Computed values

tungsten mononitride (WN) (P6₃mc, No. 186) was studied in PET-OMat-S (machine-learned potential), where its formation energy per atom equals -0.18 eV/atom. Experimentally, WN (δ, WC-type, P-6m2) has a formation enthalpy of -24.5 kJ/mol (298 K).
Within revPBE, NbTi₃O₈ (C2/m, No. 12) is found to have a formation energy per atom of -2.83 eV/atom.
An isolated sheet of ordered Mg₀.₅Cd₀.₅Br₂ was studied in r2SCAN meta-GGA (remark: without LO-TO splitting), where its maximum zone-center phonon frequency (no LO-TO splitting) equals 278 cm⁻¹.
Within GLLB-SC, Ge₃Hf₃N₈ (P6̄, No. 174) is found to have a calculated min. direct gap of 3.067 eV.
alpha-titanium (P6₃/mmc, No. 194) was studied in r2SCAN meta-GGA, where its elastic stiffness constant C33 equals 196.8 GPa and its elastic stiffness constant C44 equals 51.64 GPa. When Ti (P63/mmc) is measured, the C33 is 180.7 GPa (hcp, single crystal, 298 K) and the C44 is 46.7 GPa (single crystal, 300 K).
Within PET-OMat-S (machine-learned potential), CaPd2P2 (I4/mmm) is found to have a lowest ω_opt(Γ) (< 0 if imaginary) of 60.44 cm⁻¹.
Fe₂CoNi (Pmmm, No. 47) (biaxially strained by +2% in the (001) plane) was studied in EAM (force field), where its cell volume per atom equals 11.7 Å³ per atom.
sulvanite-type copper tantalum selenide (P4̄3m, No. 215) (-1.5% uniaxial deformation along [111]) was studied in RPBE+U, where its strain energy Es equals 0.697 meV atom⁻¹ and its uniaxial stress σ (positive in tension) equals -0.536 GPa.
potassium hexafluorohafnate (K₂HfF₆) (C2/c, No. 15) (biaxially strained by +2% in the (001) plane) was studied in DFT (PBEsol), where its d_max from Hf to its first coordination shell equals 2.204 Å and its εzz (z normal to the (001) plane) equals -1.405 %.
Within DFT (PBEsol), TiHf₂TaO₈ (P2, No. 3) is found to have a calculated band-gap energy of 0.00 eV.
ordered Ta₀.₅Nb₁.₅VN₃ (P3m1, No. 156) (biaxially strained by +1.5% in the (0001) plane) was studied in DFT (PBEsol), where its density of electronic states g(E) within roughly 0.4 eV on either side of the Fermi level equals 0.193 states/eV per atom.
ordered Nb₀.₅Ta₀.₅C (R3̄m, No. 166) was studied in DFT (PBEsol), where its cell volume per atom equals 11.0 Å³ per atom.
Within r2SCAN meta-GGA, ordered In₀.₇₅Al₀.₂₅P (P4̄3m, No. 215) is found to have a cell volume per atom of 24.3 Å³ per atom.
Within MACE-MPA-0 (machine-learned potential), LiFe6Ga4 (R-3m) is found to have a cell volume per atom of 13.4 Å³ per atom.
K2GaBO4 (F-43m) (at 7.5 GPa) was studied in r2SCAN meta-GGA (remark: without LO-TO splitting), where its maximum zone-center phonon frequency (no LO-TO splitting) equals 1123 cm⁻¹.
ordered Sn₀.₂₅Ge₀.₅₆₂₅Si₀.₁₈₇₅ (Cm, No. 8) (biaxially strained by -3% in the (100) plane) was studied in DFT (PBE), where its cell volume per atom equals 24.8 Å³ per atom.
Within DFT (PBE), NaCa₂Ta₃O₁₀ (P4/mmm, No. 123) is found to have an effective mass of electrons of 0.43 m_0.
Within revPBE+SOC, an isolated sheet of molybdenum diselenide (MoSe₂) (in the MoS₂ lattice) is found to have a CBM depth below vacuum of 3.65 eV.
Within DFT (PBE), BaAl₂ZrSe₆ (I4̄2m, No. 121) is found to have a formation energy per atom of -0.96 eV/atom.
Cu₂NiSn (Pmmn, No. 59) (biaxially strained by +4.5% in the (001) plane, cell otherwise fixed) was studied in DFT (PBEsol), where its density of electronic states g(E) within roughly 0.2 eV on either side of the Fermi level equals 0.461 states/eV per atom, its strain energy Es equals 48.95 meV atom⁻¹ and its average in-plane normal stress (+ tensile, − compressive) equals 11.75 GPa.
Within DFT (PBEsol), lead hafnate (PbHfO₃) (Pnma, No. 62) is found to have a D_calc of 10.56 g/cc, an average nearest-neighbor distance of 2.171 Å, a lattice constant a of 5.782 Å, a b-axis length of 8.164 Å, a c lattice constant of 5.778 Å and a min. NN distance for Pb of 2.550 Å.
In₃Na₅O₄ (I4/mmm, No. 139) was studied in DFT (PBEsol), where its density of electronic states g(E) within roughly 0.4 eV on either side of the Fermi level equals 0.347 states/eV per atom.
Within DFT (PBE), ordered Hg₀.₂₅Mg₀.₇₅S₀.₇₅Se₀.₂₅ (P3m1, No. 156) (in the HgCd₃S₃Se lattice) is found to have a calculated band-gap energy of 0.63 eV.
Ni4InGa (P-6m2) was studied in MACE-MPA-0 (machine-learned potential), where its lowest ω_opt(Γ) (< 0 if imaginary) equals -77.16 cm⁻¹.
ordered Mg₀.₇₅Zn₀.₂₅Se₀.₂₅Te₀.₇₅ (R3m, No. 160) was studied in AM05, where its effective mass of electrons equals 0.16 m_0.
carbon (C) (Fd3̄m, No. 227) (-3% uniaxial deformation along [001]) was studied in non-SCC DFTB (tight binding), where its lowest ω_opt(Γ) (< 0 if imaginary) equals 1403 cm⁻¹.
Within revTPSS, CaIn₂Si₂ (P4mm, No. 99) (biaxially strained by +3% in the (001) plane, cell otherwise fixed) (remark: doubtful) is found to have a density of electronic states g(E) within roughly 0.2 eV on either side of the Fermi level of 0.190 states/eV per atom.
Within rev-vdW-DF2, ScGe2SbTe5 (P3m1) (-1.6% uniaxial strain along [1-100]) is found to have a strain energy Es of 1.504 meV atom⁻¹ and a uniaxial stress σ (positive in tension) of -1.012 GPa.
R-niobium pentoxide was studied in PBE+U, where its calculated min. direct gap equals 2.677 eV. As measured, Nb2O5 (orthorhombic, Pbam) has a band gap of 3.5 eV.
Within GW (G₀W₀@LDA), HfZrO4 (P-4m2) (-1.5% biaxial strain in the (001) plane) is found to have a calculated min. direct gap of 6.280 eV.
Ru3RhCo2Al6 (Cm) (-3.6% biaxial strain in the (001) plane) was studied in DFT (PBEsol), where its d_max from Co to its first coordination shell equals 2.543 Å and its εzz (z normal to the (001) plane) equals 2.383 %.
Within r2SCAN meta-GGA, lithium indium telluride (LiInTe₂) (P3m1, No. 156) is found to have a cell volume per atom of 33.2 Å³ per atom.